Simulation summary

Q: What does PET-MAD-S 1.6 (machine-learned potential) give for tetragonal NaMgAs (space group P4/nmm)?
A: The mean atomic volume is 23 Å³ per atom.
As measured, it has a volume of 23.18 Å³/atom (diffraction).

Q: What does PBEsol+D3(BJ) give for cubic Zn₂AuGe (space group F4̄3m)?
A: The D(E) averaged from about 0.2 eV below to about 0.2 eV above E_F is 0.464 states/eV per atom and the avg. Fermi velocity v_F is 9.704 10⁵ m/s.

Q: What does PBEsol give for CsCl-type IrAl (-1.5% biaxial strain in the (001) plane) (remark: doubtful)?
A: The avg. Fermi velocity v_F is 3.796 10⁵ m/s.

Task: estimate the PBEsol result for CdGeN2 (space group R-3m).
Answer: hole effective mass (harmonic mean over directions) 0.587 mₑ, Voigt–Reuss–Hill shear modulus 82.65 GPa, Hill-averaged Young's modulus 216.4 GPa, elastic stiffness constant C11 354.0 GPa and elastic stiffness constant C12 119.2 GPa

Task: estimate the PBEsol result for HfZrCN (space group P3m1).
Answer: incompressibility 249 GPa

Task: estimate the r2SCAN result for trigonal TaMoN (space group P3m1).
Answer: E_form -0.5 eV/atom

Q: What does PBEsol give for trigonal RhCuAl₂ (space group P3m1)?
A: The (ρλ)_ab is 8.380 10⁻¹⁶ Ω m², the ρ × λ parallel to the c axis is 9.142 10⁻¹⁶ Ω m², the Poisson's ratio ν_H in the Hill approximation is 0.334, the longitudinal acoustic velocity (polycrystalline average) is 5.574 km/s, the transverse wave speed c_T in a polycrystalline solid is 2.783 km/s and the Debye temperature derived from elastic moduli is 386.6 K.

Q: What does SevenNet-0 (machine-learned potential) give for cubic BN (+1% biaxial strain in the (111) plane)?
A: The strain energy per atom is 3.231 meV per atom and the direction-averaged in-plane stress σ_ip (positive for tension) is 8.643 GPa.

Task: estimate the HSE06 result for zinc-blende ZnS (space group F-43m) (+3% biaxial strain in the (001) plane).
Answer: calculated E_g 3.2 eV
Experiment gives unstrained ZnS (sphalerite, F-43m) a band gap of 3.7 eV (0 K).

Task: estimate the PBEsol result for hexagonal HfTaCu₂ (space group P6̄m2).
Answer: E_form 0.3 eV/atom

Q: What does vdW-DF give for beta-brass (CuZn) (space group Pm3̄m)?
A: The mean atomic volume is 14 Å³ per atom.
Experiment gives it a volume of 12.77 Å³/atom (diffraction).

Q: What does r2SCAN give for tetragonal NiPtCu₂ (space group I4/mmm)?
A: The (ρλ)_ab is 6.566 10⁻¹⁶ Ω m², the ρ × λ parallel to the c axis is 10.05 10⁻¹⁶ Ω m², the Poisson's ratio ν_H in the Hill approximation is 0.371, the longitudinal acoustic velocity (polycrystalline average) is 4.664 km/s, the transverse wave speed c_T in a polycrystalline solid is 2.110 km/s and the Debye temperature derived from elastic moduli is 307.3 K.

Task: estimate the PET-OMat-S (machine-learned potential) result for hexagonal PbZnS₂ (space group P6₃mc).
Answer: E_form -0.5 eV/atom

Task: estimate the PBEsol result for B3P2N (space group Imm2).
Answer: average nearest-neighbor distance around N (CN = 4) 1.649 Å

Task: estimate the PBEsol result for trigonal Rb₂PtC₂ (space group P3̄m1) (+3% biaxial strain in the (0001) plane, other dimensions held).
Answer: avg. NN distance r_NN 2.194 Å, shortest Pt nearest-neighbour distance 1.955 Å and maximum first-shell bond length around platinum 1.955 Å

Task: estimate the PBEsol result for trigonal HfMoCN (space group P3m1).
Answer: lattice constant a 2.970 Å, c 5.734 Å, mass per unit volume 11.39 g/cm^3 and avg. NN distance r_NN 2.199 Å